Task: estimate the rVV10 result for cobalt monoboride(100) (space group Pnma) (12.7 Å slab) (remark: doubtful: it includes the strain energy of another functional's geometry).
Answer: specific surface energy 3.23 J/m²

Task: estimate the PBE result for ordered In0.5Ga0.5Te (space group R-3m).
Answer: DOS within ~0.4 eV of E_F 0.409 states/eV per atom

Q: What does PET-OMat-S+D3(BJ) (machine-learned potential) give for a neutral Bi-on-Mn antisite (Bi_Mn) in a sheet of MnBi2Te4 (28-atom host supercell, chemical potentials taken from the elemental phases)?
A: The formation enthalpy is 0.44 eV.

Task: estimate the PBE+D4 result for zinc telluride(10-10) (space group P63mc) (5.0 Å slab).
Answer: calculated band gap E_g 0.20 eV
Measurements on bulk ZnTe (sphalerite, F-43m) find a band gap of 2.2 eV.

Task: estimate the LDA result for gamma-copper(I) iodide (remark: doubtful: it includes the strain energy of another functional's geometry).
Answer: ΔE_f -0.36 eV/atom
Measurements on it find a formation enthalpy of -68.2 kJ/mol (298 K).

Q: What does PBEsol give for CuZr (space group R-3m)?
A: The lattice parameter along the a axis is 4.562 Å, the c-axis length is 5.590 Å, the mass density is 7.654 g/cm³, the average distance from each atom to its closest neighbor is 2.794 Å and the average distance between Zr and its 8 nearest neighbours is 2.794 Å.
In the lab, CuZr (amorphous) shows a density of 7.404 g/cm³.

Task: estimate the RPBE result for a thin film exposing the (110) face of HfNiSi (film thickness ~10 Å, plane indexed on the ordered lattice, V replacing the outermost Hf atoms).
Answer: magnetization M 0.15 μB/atom

Task: estimate the PBE result for a neutral Sn-on-Ge antisite (Sn_Ge) (site 6 of 7) in ordered Sn0.125Ge0.875 (space group R3m) (supercell of 32 atoms, under tin-rich conditions) (remark: doubtful: it includes the strain energy of another functional's geometry).
Answer: formation enthalpy 0.44 eV

Task: estimate the PBE result for Ir2SbAsS2(001) (space group P21) (5.9 Å slab).
Answer: VBM depth below vacuum 4.87 eV

Task: estimate the PBEsol result for 4H hexagonal silver.
Answer: lattice parameter along the a axis 2.873 Å, c-axis length 9.341 Å, mass density 10.73 g/cm³, average distance from each atom to its closest neighbor 2.865 Å and minimum distance between any two atoms 2.865 Å
Experimentally, Ag (P63/mmc) has a = 2.886, c = 10 Å (diffraction). Experimentally, Ag (Fm-3m) has a density of 10.4 g/cm³ (298 K).

Task: estimate the rev-vdW-DF2 result for a two-dimensional structure of r-boron nitride (space group R3m) (N = 4 layers) (remark: doubtful).
Answer: electron affinity 1.58 eV
Experimentally, BN (cubic, F-43m) has an electron affinity of -0.3 eV.

Q: What does BLYP give for substitutional Cu on the Cd site (Cu_Cd) in cadmium chromium sulfide (space group I41/amd) (sublattice concentration 1/4)?
A: The total spin moment per cell is 23 Bohr magnetons and the largest single-site spin moment (m_max) is 2.755 Bohr magnetons.

Task: estimate the PBEsol result for a neutral native N interstitial (N_i) in beta-silicon nitride (28-atom supercell).
Answer: largest displacement of a host atom 0.529 Å

Q: What does PBEsol give for YTh3(111) (space group Pm-3m) (11.5 Å slab)?
A: The DOS within ~0.2 eV of E_F is 1.363 states/eV per atom.

Q: What does PBE give for substitutional Hf on the Nb site (Hf_Nb) (site 2 of 3) in ordered NbAs0.25P0.75 (space group C2) (25% Hf doping)?
A: The lattice parameter along the a axis is 4.812 Å, the b-axis lattice constant is 11.72 Å, the c-axis length is 4.810 Å, the avg. dopant–NN distance (6 neighbors) is 2.623 Å and the relative change in volume per atom is 3.462 %.

Q: What does PBEsol+D3(BJ) give for the (100) surface of β-tin-type InSb (space group I-4m2) (5.8 Å film)?
A: The DOS within ~0.2 eV of E_F is 0.414 states/eV per atom.

Task: estimate the LDA result for chalcopyrite copper aluminum diselenide(110) (7.9 Å slab).
Answer: VBM depth below vacuum 5.59 eV

Q: What does r2SCAN give for a thin film exposing the (001) face of tantalum monoboride (thickness ≈ 8 Å, W substituted for the outermost Ta)?
A: The DOS within ~0.2 eV of E_F is 0.487 states/eV per atom.

Q: What does PBE give for rock-salt lutetium nitride?
A: The isotropic aggregate V_P is 5.624 km/s, the speed of sound (shear waves, polycrystal) is 3.513 km/s and the θ_D from the mean sound velocity is 486.8 K.

Q: What does SevenNet-l3i5 (machine-learned potential) give for ordered Ta0.5Nb0.5C (space group C2/m)?
A: The wavenumber of the lowest-lying optical phonon at the Brillouin zone centre (negative if imaginary) is 80.63 cm-1.

Task: estimate the HSE06 result for B1 aluminum nitride.
Answer: calculated largest eigenvalue gap in the neighborhood of the Fermi level 5.814 eV and calculated energy of the lowest unoccupied state relative to the highest occupied state 5.814 eV
As measured, AlN (2H, P63mc) has a band gap of 6.2 eV (direct).

Q: What does LDA give for Ge2SiC(11-20) (space group R3m) (3.5 Å slab)?
A: The VBM depth below vacuum is 5.03 eV.

Q: What does EAM (force field) give for PdCoNi (space group P3m1)?
A: The atomic volume is 12.6 Å³ per atom.

Task: estimate the PBE result for a thin film exposing the (0001) face of Ti3In (thickness ≈ 7 Å, Ga substituted for the outermost In).
Answer: magnetization M 0.54 μB/atom